Ni3Ga (space group Fm-3m) | LAK | volume 12 Å³ per atom
CrCoAl (space group I4mm) | MACE-MPA-0 (machine-learned potential) (remark: doubtful: it relaxed to a cell whose proportions differ from the given one's by over 8%; without LO-TO splitting) | highest zone-center phonon 306 cm⁻¹
Cr3Rh7 (space group C2/m) | r²SCAN (remark: not the ground state) | density 10.69 g/cm³ | mean distance to the nearest neighbour 2.630 Å | lattice constant a 13.71 Å | lattice constant b 3.802 Å | lattice constant c 5.347 Å | β of the conventional cell 102.5 °
Ge3S2Te4 (space group #156), -1% biaxial strain in the (0001) plane | MVS | density of states within about 0.2 eV of the Fermi level 0.518 states/eV per atom
NaSrHfNbO6 (space group #216), +3% biaxial strain in the (001) plane | r²SCAN | electron effective mass 0.56 electron masses
Cs3ScF6 (space group #225) | mTASK (remark: doubtful) | electron effective mass 6.09 electron masses
NaTaI6 (space group C2/m), -1% biaxial strain in the (010) plane | HSE06+D3 | calculated smallest direct gap 1.851 eV | energy relative to the unstrained cell 0.696 meV/atom | mean in-plane stress, positive in tension -0.249 GPa
SrMnSb2 (space group #129) | LDA | magnetic moment 0.0 μB per atom
C18H10Cl2O2S2 (space group #2) | r2SCAN+D3(BJ) (remark: doubtful) | hole mass (harmonic mean over directions) 5.693 m_e
C12H14N4O6Zn (space group #2), at 1 GPa | r2SCAN+D3(BJ) | lattice constant a 4.958 Å | lattice constant b 6.218 Å | lattice constant c 11.99 Å | density 1.921 g/cm³ | mean distance to the nearest neighbour 1.177 Å | shortest distance from Zn to its first shell of neighbours 2.097 Å; vs expt.: C12H14N4O6Zn (P-1): b = 6.469, c = 12.343 Å (single crystal, 273 K, single-crystal X-ray diffraction, on the paper's own axes)
MoFeCoGe (space group #216) | LDA | magnetic moment 0.6 μB per atom
InAl5P6 (space group #21) | PET-MAD-S 1.6+D3(BJ) (machine-learned potential) | elastic Debye temperature 468.8 K